With DFT (r2SCAN), we obtain for BaScF<sub>6</sub> (#166) a spin stiffness D of 312 meV Å² and a micromagnetic exchange constant of 1.0 pJ/m. With DFT (r2SCAN), we obtain for CaNi<sub>4</sub>Zn (#187) a spin stiffness D of 400 meV Å² and a micromagnetic exchange constant of 2.3 pJ/m. With DFT (r2SCAN), we obtain for KRa<sub>4</sub>F<sub>10</sub> (#87) a spin stiffness D of 415 meV Å² and a micromagnetic exchange constant of 0.52 pJ/m. Calculations on VCoNi<sub>2</sub> (#119) with DFT (r2SCAN) yield a spin stiffness D of 964 meV Å² and a micromagnetic exchange constant of 6.2 pJ/m. With DFT (r2SCAN), we obtain for K<sub>3</sub>Pd<sub>2</sub>O<sub>4</sub> (#63) a spin stiffness D of 107 meV Å² and a micromagnetic exchange constant of 0.27 pJ/m. Calculations on Ti<sub>6</sub>Mo<sub>2</sub>Zn (#12) with DFT (r2SCAN) yield a spin stiffness D of 385 meV Å² and a micromagnetic exchange constant of 3.5 pJ/m. With DFT (r2SCAN), we obtain for VMnRuGa (#99) a spin stiffness D of 847 meV Å² and a micromagnetic exchange constant of 13 pJ/m. With DFT (r2SCAN), we obtain for Ag<sub>2</sub>RhF<sub>6</sub> (#136) a spin stiffness D of 390 meV Å² and a micromagnetic exchange constant of 1.2 pJ/m. With DFT (r2SCAN), we obtain for Cs<sub>2</sub>LiNiBr<sub>6</sub> (#164) a spin stiffness D of 271 meV Å² and a micromagnetic exchange constant of 0.37 pJ/m. In the lab, SrRuO3 (Pnma) shows a spin stiffness of 94.2 meV Å² (at 10 K, by inelastic neutron scattering, on coaligned single crystals). Calculations on tetragonal perovskite monostrontium ruthenate (#140) with DFT (r2SCAN) yield a spin stiffness D of 453 meV Å² and a micromagnetic exchange constant of 6.0 pJ/m. Calculations on PdPt (#141) with DFT (r2SCAN) yield a spin stiffness D of 945 meV Å² and a micromagnetic exchange constant of 11 pJ/m. With DFT (r2SCAN), we obtain for Bi2FeO6 (P42/mnm) a spin stiffness D of 115 meV Å² and a micromagnetic exchange constant of 1.7 pJ/m.